## CuHg(SeO3)2 (P21/c)
r2SCAN+D3 results
volume: 14.4 Å³ per atom
lab value: volume 14.51 Å³/atom (293 K, diffraction)

## CaZn2P2 (#164)
r2SCAN meta-GGA results
volume: 19.0 Å³ per atom
lab value: volume 19.31 Å³/atom (diffraction)

## α-Ta5Si3 (I4/mcm)
HSE06+D3 results
volume: 15.2 Å³ per atom
lab value: volume 15.44 Å³/atom (diffraction)

## alpha-cuprous thiocyanate
r2SCAN0 results
volume: 16.6 Å³ per atom
lab value: volume 16.53 Å³/atom (diffraction)